## zincospiroffite (Zn2Te3O8)
PBE0 results
remark: of the electrons alone, at long wavelengths
refractive index: 1.92
birefringence: 0.232

## chromite (FeCr2O4)
r2SCAN+rVV10 results
spin moment of Fe: 3.22 μB
spin moment of Cr: 2.42 μB

## Be3Al2Si6O18 beryl
vdW-DF2 results
isotropic shear modulus: 72.6 GPa
isotropic Young's modulus: 190 GPa
isotropic Poisson's ratio: 0.306
elastic constant C11: 282 GPa
elastic constant C12: 115 GPa
elastic constant C13: 106 GPa
measured: shear modulus = 78.8 GPa (beryl, single crystal, 298 K), Poisson's ratio = 0.309 (beryl, single crystal, 298 K, sample of density 2.698 g/cm3, Hill average from single-crystal elastic constants, ultrasonic pulse), C11 = 297.1 GPa (beryl, single crystal, 298 K, sea green beryl), C12 = 128.9 GPa (hexagonal, single crystal, 298 K), C13 = 118.5 GPa (hexagonal, single crystal, 298 K)

## tetragonal lanthanum silicide La5Si3 [I4/mcm]
HSEsol results
lattice constant a: 7.959 Å
lattice constant c: 13.728 Å
measured: a = 7.953, c = 14.04 Å (Cr5B3 type)

## L12 YPd3 [Pm-3m]
LAK results
formation energy: -0.79 eV/atom
measured: formation enthalpy = -0.8188 eV/atom (direct synthesis calorimetry)

## monoclinic Hg3Se2Br2 [C2/m]
GGA-PBE results
volume: 32.1 Å³/atom
measured: volume = 28.79 Å³/atom (diffraction)

## perovskite YTiO3 [Pnma]
PBE0 results
remark: the highest polar mode's
TO phonon at Γ: 561 cm⁻¹

## B2 NiGa [Pm-3m]
r²SCAN results
cohesive energy: 4.09 eV per atom

## haydeeite (Cu3Mg(OH)6Cl2)
GGA-PBEsol results
remark: in its own antiferromagnetic order
net magnetic moment: 0.00 μB/atom

## bowieite (Rh2S3)
optB88-vdW results
formation energy: -0.56 eV/atom
measured: formation enthalpy = -262.8 kJ/mol (298 K)

## monoclinic rubidium lead chloride RbPb2Cl5 [P21/c], at the r2SCAN+rVV10 geometry
r2SCANh results
theoretical band gap: 4.67 eV
measured: band gap = 4.83 eV (monoclinic)

## monoclinic K2EuSiSe5 [P21/c], at the r2SCAN+rVV10 geometry
r2SCAN+rVV10 with independent particles and HSE06's gap, where absorption reaches 1 per μm results
theoretical optical gap: 2.01 eV
measured: band gap = 2.0 eV (monoclinic)

## Ru2Ge3 [P-4c2]
B3LYP results
volume: 15.8 Å³/atom
measured: volume = 14.76 Å³/atom (diffraction)

## β-FeB
B3LYP results
isotropic shear modulus: 117 GPa
isotropic Young's modulus: 275 GPa
isotropic Poisson's ratio: 0.177
elastic constant C11: 250 GPa
elastic constant C12: 49.7 GPa
elastic constant C13: 67.9 GPa
measured: Young's modulus = 343.23 GPa (293 K), Poisson's ratio = 0.15

## tetragonal BaCuSeF [P4/nmm]
HSE06+D3 results
theoretical least direct gap: 2.53 eV
measured: band gap = 3.0 eV (P4/nmm, 298 K, bulk, undoped)

## wurtzite CdSe [P63mc]
GGA-PBE results
theoretical band gap: 0.54 eV
measured: band gap = 1.8 eV (0 K)

## CaCu5-type LaNi5
vdW-DF3-opt2 results
bulk modulus: 146 GPa
measured: bulk modulus = 126.8 GPa (single crystal)

## zinc-blende BP [F-43m]
LAK results
formation energy: -0.50 eV/atom
measured: formation enthalpy = -27.6 kcal/mol (cubic, 298 K)

## chalcopyrite CuFeS2
r2SCAN+rVV10 results
longitudinal speed of sound: 5.32 km/s
transverse speed of sound: 2.47 km/s
Debye temperature: 315 K
measured: longitudinal speed of sound = 4.72 km/s (tetragonal chalcopyrite, ceramic, 300 K, ultrasonic 5 MHz transducer), transverse speed of sound = 2.536 km/s (tetragonal chalcopyrite, ceramic, 300 K, ultrasonic 5 MHz transducer), Debye temperature = 294 K (chalcopyrite)

## tetragonal rubidium lead bromide RbPb2Br5 [I4/mcm]
revPBE+D3 results
formation energy: -1.19 eV/atom

## hexagonal Gd-Ru compound GdRu2 [P63/mmc]
GGA-PBE results
lattice constant a: 5.280 Å
lattice constant c: 8.984 Å
measured: a = 5.276, c = 8.904 Å (MgZn2 type (C14))

## topaz-OH (Al2SiO4(OH)2) [Pnma]
vdW-DF3-opt2 results
volume: 8.2 Å³/atom

## CeOs4P12 [Im-3]
PBE0 results
remark: in its own antiferromagnetic order
net magnetic moment: 0.00 μB/atom

## cubic palladium hydride PdH [Fm-3m]
HSEsol results
bulk modulus: 209 GPa
measured: bulk modulus = 130 GPa (298 K, DAC XRD compression)